Simulation summary

YCd₂ [#191]
functional: r2SCAN-L
volume: 24.5 Å³/atom
expt.: YCd2 (P-3m1): volume 24.09 Å³/atom (diffraction)

InGa3Sb4 [P3m1]
functional: r2SCAN
volume: 30.4 Å³/atom

theta-Al₂O₃ [#12], ε_[100] = +1.6%, uniaxial
functional: r2SCAN
volume: 9.4 Å³/atom
expt.: unstrained Al2O3 (C2/m): volume 9.37 Å³/atom (diffraction)

Hf3SnSe8 [P-3m1]
functional: LDA
volume: 23.9 Å³/atom

ordered BaZr₀.₅Ti₀.₅N₂ [#99]
functional: vdW-DF-cx
volume: 16.8 Å³/atom

NbTaSnSe6 [P3m1]
functional: rVV10
volume: 24.2 Å³/atom

HfTiZnIn [#99], +2.4% equibiaxial strain in (001)
functional: PET-OMAD-S (machine-learned potential)
volume: 18.1 Å³/atom

Nb2V3Fe [R-3m], +1.5% biaxial strain in the (0001) plane
functional: PBEsol
volume: 14.3 Å³/atom

SrMgHfPt₂ [#119]
functional: HSE12s
volume: 22.6 Å³/atom

Cr₃WSi₈ [#21]
functional: SevenNet-l3i5 (machine-learned potential)
volume: 12.5 Å³/atom

Ni₃Sn [#194]
functional: BEEF-vdW
volume: 13.2 Å³/atom
expt.: volume 12.89 Å³/atom (diffraction)

Cu₃AsS₄ [#215], +1.6% equibiaxial strain in (001)
functional: HSE06
volume: 18.6 Å³/atom
expt.: unstrained Cu3AsS4 (Pmn21): volume 18.27 Å³/atom (diffraction)

ScSb3Se2Te4 [R3m]
functional: BEEF-vdW
volume: 32.0 Å³/atom

Pb₄SnSe₂Te₃ [#160]
functional: HSEsol+SOC
volume: 30.5 Å³/atom

MgZnSe2 [R-3m], +2% biaxial strain in the (0001) plane
functional: PET-MAD-S 1.6 (machine-learned potential)
volume: 20.3 Å³/atom

ordered ZnSe₀.₅Te₀.₅ [#156]
functional: r2SCAN+SOC
volume: 25.6 Å³/atom